DFT-HSE06 run on marcasite-type RuAs2 (Pnnm), +3% uniaxial deformation along [001] finished: calculated band gap = 0.86 eV; vs experimental value: unstrained RuAs2 (Pnnm): band gap = 0.69 eV (powder, temperature-dependent resistivity)
r2SCAN+D4 run on monoclinic Mg3LiTlO4 (Cm) finished: calculated band gap = 3.28 eV
PBEsol+D3(BJ) run on Na5Li3O4 (P-43m) finished: calculated band gap = 2.88 eV
DFT-HSE06 run on hexagonal PdTiGe (P-62m), +0.5% uniaxial deformation along [11-20] finished: calculated band gap = 0.00 eV
r2SCAN0 run on hexagonal Mn3CoMgO8 (P63mc) (remark: not the ground state; doubtful: the k-points may have missed a band edge, or a crossing of bands) finished: calculated band gap = 3.78 eV
M06-SX run on tetragonal B2NP (I-42d), -2% uniaxial deformation along [100] finished: calculated band gap = 3.12 eV
DFT-PBEsol run on monoclinic NaSe (C2/m), constrained to the NaS lattice finished: calculated band gap = 0.60 eV
rev-vdW-DF2 run on orthorhombic PdSe2 (Pbca), uniaxial [100] strain of +2%, laterally clamped finished: calculated band gap = 0.00 eV; vs experimental value: unstrained PdSe2 (Pbca): band gap = 0.4 eV (powder, resistivity)
DFT (LDA) run on SrRu2GaAs (I4mm) finished: calculated band gap = 0.00 eV
MS1 run on orthorhombic SnCo (Cmcm) finished: calculated band gap = 0.00 eV; vs experimental value: SnCo (P6/mmm): band gap = 0 eV (metallic, no gap)
HSE12 run on cubic Zn2AuHf (F-43m) finished: calculated band gap = 0.00 eV
HISS run on rhombohedral Sn2Pb3S4Se (R3m), +1.6% equibiaxial strain in (0001), other strain components zero finished: calculated band gap = 0.65 eV
GW (G0W0 from HSE06) run on tetragonal Cd2GeO4 (I-42m) finished: calculated band gap = 3.77 eV; vs experimental value: Cd2GeO4 (amorphous): optical gap = 3.4 eV
evGW0@r2SCAN run on rhombohedral MgSrS2O8 (R-3), constrained to the BaMgS2O8 lattice finished: calculated band gap = 9.16 eV
DFT (LDA) run on orthorhombic RhIr2Ta3Zr6 (Cmmm), (100)-plane biaxial strain: +2.25% finished: calculated band gap = 0.00 eV
DFT-HSE06 run on CaIrCu (Imma), on the lattice of CaIrPd finished: calculated band gap = 0.00 eV